Task: estimate the DFT (PBEsol) result for Fe2Ni2PdPt2 (C2/m) ([001] axis strained by +1%, remaining dimensions unchanged).
Answer: magnetic moment per atom 1.16 μB/atom

Q: What does PBEsol+SOC give for AlGdH6 (R-3m) (in the unit cell of PrAlH6)?
A: The magnetic moment per atom is 0.87 μB/atom.

Task: estimate the optPBE-vdW result for Co2FeNi9 (P4/mmm) (external pressure of 4 GPa).
Answer: magnetic moment per atom 0.95 μB/atom

Q: What does DFT (PBEsol) give for Fe2Ni3V (P4/mmm) ((001) biaxial strain, ε_∥ = +2.4%, ε_⊥ = 0)?
A: The magnetic moment per atom is 1.08 μB/atom.

Task: estimate the rVV10+SOC result for iron oxybromide (P2/c).
Answer: magnetic moment per atom 0.00 μB/atom

Task: estimate the DFT (PBEsol) result for CoNi (R-3m).
Answer: magnetic moment per atom 1.12 μB/atom
Experimentally, CoNi (alloy, Fm-3m) has a saturation moment per atom of 1.235 μB (magnetic induction).

Q: What does rev-vdW-DF2 give for AsMnS4 (C2/m) (parallel spins)?
A: The magnetic moment per atom is 0.34 μB/atom.

Task: estimate the DFT (PBEsol) result for LuCoGaO4 (Cm) (at 12 GPa).
Answer: magnetic moment per atom 0.00 μB/atom